Computed values

cubic NiO, -0.8% biaxial strain in the (001) plane by HSEsol (remark: not the ground state) → theoretical bandgap 2.7 eV [lab value: unstrained NiO (rocksalt (cubic), Fm-3m): band gap 4.3 eV]
Cs2MgMnAg2S4 in C222 by PBEsol → average volume per atom 26 Å3/atom
Hf4NbWN6 in Amm2 by PBEsol → bulk modulus K 304 GPa
Sn3Si4C5 in P3m1, on the lattice of Ge3Si4C5 by HSE06 → theoretical bandgap 0.0 eV
Sn4Zr4CN in C2/m by PET-OMat-S (machine-learned potential) → G_VRH 37.64 GPa, aggregate Young's modulus Y (VRH) 99.58 GPa, Hill-averaged Poisson ratio 0.323, polycrystalline longitudinal sound velocity 4.435 km/s, transverse elastic wave velocity in the polycrystal 2.269 km/s, θ_D from the mean sound velocity 280.4 K
TiSHI in R3m by HSE06+D3 → average volume per atom 17 Å3/atom
Cu4AlGa2BS8 in C2, -1.5% biaxial strain in the (001) plane, other dimensions held by r2SCAN → mean biaxial stress (tension positive) -3.544 GPa
LiCuAg3Zn4 in Imm2 by PET-OMat-S (machine-learned potential) → average volume per atom 15 Å3/atom
β-Li3PO4 in Pmn21 by G0W0+BSE → binding energy E_b of the lowest-energy direct exciton 1.361 eV, refractive index at λ = 589 nm from the Bethe–Salpeter equation 1.606 [lab value: refractive index 1.567 (lithiophosphate, at 589 nm, greatest principal value)]
YNi2Ga in P63/mmc by BEEF-vdW → average volume per atom 17 Å3/atom
CuInS2 in Aem2 by r2SCAN → theoretical bandgap 0.0 eV [lab value: CuInS2 (I-42d): band gap 1.53 eV (bulk)]
NaScAg2Cl6 in R3, at 6 GPa by r2SCAN (remark: doubtful) → electron band mass 2.70 mₑ
Rb2SiF6 in Fm-3m, on the lattice of Cs2SiF6 by PBEsol → lowest optical-branch frequency at the BZ center (negative for an imaginary mode) -36.95 cm^-1, mean high-frequency relative permittivity 1.826, n_avg (long-wavelength limit, mean over directions) 1.351, birefringence Δn (n_e − n_o) 0.000 [lab value: unstrained Rb2SiF6 (Fm-3m): refractive index 1.3534 (at 589 nm)]
Mg5NiIn in P4/mmm, -1.5% biaxial strain in the (001) plane by HSE06 → theoretical bandgap 0.0 eV
ordered SnTaTe0.25Se0.75 in I4mm by rVV10 → lowest optical-branch frequency at the BZ center (negative for an imaginary mode) 47.20 cm^-1
MnFePd2Ni4 in P4/mmm, +0.5% biaxial strain in the (001) plane by PET-OMat-S (machine-learned potential) → E_strain 0.397 meV atom⁻¹, mean biaxial stress (tension positive) 1.009 GPa
Fe4Ir in I4/m, -1.2% biaxial strain in the (100) plane by PBEsol (remark: doubtful) → E_strain 3.634 meV atom⁻¹
PtCuF4 in Immm by HSE06 (remark: doubtful: the k-mesh, or the interpolation on it, may be too coarse) → largest on-site spin moment 0.717 μ_B
ZrCdAl2 in P4/mmm by vdW-DF2 → bulk modulus K 80 GPa
Hf3Zn5 in Pmmm by OFR2 (remark: doubtful: it includes the strain energy of another functional's geometry) → enthalpy of formation -0.2 eV atom⁻¹
As4Se2S3 in C2/c by PET-OMAD-S+D3(BJ) (machine-learned potential) → average volume per atom 22 Å3/atom
CsBiF4 in C2 by PBEsol (remark: doubtful) → orientationally averaged effective hole mass (harmonic average) 2.367 mₑ
Pd3In7 in Im-3m, +2.4% uniaxial strain along [001] by PBEsol → E_strain 4.130 meV atom⁻¹, axial stress under uniaxial loading (tensile positive) 2.709 GPa
ordered NaMg0.5Cd0.5F3 in R3 by PBEsol → enthalpy of formation -2.8 eV atom⁻¹
Al4Zr2C5 in R-3m, +0.75% biaxial strain in the (10-10) plane by PBEsol → theoretical bandgap 0.0 eV
LiIrNiGa in F-43m by PET-OMat-S (machine-learned potential) (remark: without LO-TO splitting) → highest optical phonon frequency at Γ 460 cm^-1
Sr3Ru2O7 in I4/mmm, +2% biaxial strain in the (110) plane, other dimensions held by r2SCAN → DOS near E_F (about ±0.4 eV) 0.273 states/eV per atom, spin polarisation near the Fermi level -81.24 %, largest on-site spin moment 1.269 μ_B, mean biaxial stress (tension positive) 6.364 GPa
TiCoNi2 in P4/mmm, -2% biaxial strain in the (001) plane by EAM (force field) → average volume per atom 12 Å3/atom
PdCuGa2 in P4/mmm by SevenNet-l3i5 (machine-learned potential) → lowest optical-branch frequency at the BZ center (negative for an imaginary mode) 48.97 cm^-1
ordered Cd0.375Zn0.625Te in R3m by PET-OMAD-S+D3(BJ) (machine-learned potential) → enthalpy of formation -0.3 eV atom⁻¹
Ti4FeAu3 in P4/mmm, +0.75% biaxial strain in the (110) plane by r2SCAN → lattice strain perpendicular to the (110) planes -0.946 %
Sc2TiNbGe2 in P-4m2, +1.5% biaxial strain in the (001) plane by PBEsol → theoretical bandgap 0.0 eV